Simulation summary

- Sr2RhHfO6 (C2/m): r2SCAN energy of formation -2.75 eV/atom
- SrGaIrO6 (P312): r2SCAN energy of formation -1.60 eV/atom
- Cd32O30(O2)F (R-3m), no spin: r2SCAN energy of formation -1.24 eV/atom
- Sc2OsPt (Fm-3m): r2SCAN energy of formation -0.91 eV/atom
- RbMgPO4 (rubidium magnesium phosphate) (Pnma): r2SCAN energy of formation -2.71 eV/atom
- LaHf4N6 (Cmcm): r2SCAN energy of formation -1.92 eV/atom
- Ta54O (P4/mmm), spin polarization neglected: r2SCAN energy of formation -0.08 eV/atom
- TbPdTl (P-62m): BEEF-vdW energy of formation -0.59 eV/atom
- orthorhombic neodymium chromite: r2SCAN+U energy of formation -3.16 eV/atom
- AgGe2Te3 (P-1): r2SCAN+rVV10 energy of formation 0.01 eV/atom
- Zr7TaN8 (Fm-3m): r2SCAN energy of formation -1.82 eV/atom
- Ho2AuZn16 (R3m): r2SCAN energy of formation -0.30 eV/atom
- Ti9C2N4 (P-3c1): r2SCAN energy of formation -1.34 eV/atom
- Er2ZnS4 (Pnma): r2SCAN energy of formation -1.99 eV/atom
- HfCu2 (I4/mmm): r2SCAN energy of formation -0.12 eV/atom
- ThNi5 (P6/mmm): r2SCAN energy of formation -0.36 eV/atom; vs experimental value: formation enthalpy -208.8 kJ/mol (high-temperature direct synthesis calorimetry)
- Hf6Zn6B (Fd-3m), no spin: r2SCAN energy of formation -0.28 eV/atom
- CuPdS2 (C2/m): r2SCAN energy of formation -0.25 eV/atom
- Ba2Ca2Zn (I4/mmm): r2SCAN+rVV10 energy of formation -0.07 eV/atom
- Mg8HgCd23Se32 (P-42m): HSEsol energy of formation -0.88 eV/atom
- PmAg3Te3 (R-3): r2SCAN+rVV10 energy of formation -0.66 eV/atom
- AgAl31O48 (R3): r2SCAN energy of formation -3.18 eV/atom
- Bi8Ir7SiO32 (P1): r2SCANh energy of formation -1.06 eV/atom
- PdZn7Ge8As12P4 (P1): r2SCAN energy of formation -0.21 eV/atom
- TiSnO4 (P21212): HSE06 energy of formation -2.39 eV/atom
- BeHf6N4 (R-3m): r2SCAN energy of formation -1.37 eV/atom
- Sc12Al11SbN24 (P1), spin polarization neglected: HSE06 energy of formation -1.48 eV/atom
- WCuGe24Si32P6 (P1): r2SCAN energy of formation 0.06 eV/atom
- Nb2W5Mo5 (C2/m): r2SCAN energy of formation -0.06 eV/atom
- FeZn (P4/mmm): r2SCAN energy of formation -0.01 eV/atom
- MgAsS3 (C2/m): r2SCAN+rVV10 energy of formation -0.70 eV/atom
- Tb2AgZn (P4/mmm): r2SCAN+rVV10 energy of formation -0.37 eV/atom